Calculated properties

With GFN1-xTB (tight binding), we obtain for a two-dimensional (2D) nanosheet of ordered Mo₀.₂₅W₀.₇₅S₀.₅Se₁.₅ a hole eff. mass (directional harmonic avg.) of 0.855 mₑ. Calculations on delta-molybdenum mononitride (P6₃mc) with LDA yield an average volume per atom of 9.7 Å3/atom. In the lab, MoN (P63mc) shows a volume of 10.01 Å³/atom (diffraction). With MACE-MPA-0 (machine-learned potential), we obtain for MgS₂TeZn₂ (Imm2) a heat of formation of -0.81 eV atom⁻¹. Calculations on ordered Hf₀.₅Ti₀.₅Si (Pmm2) with r²SCAN yield a computed E_gap of 0.00 eV.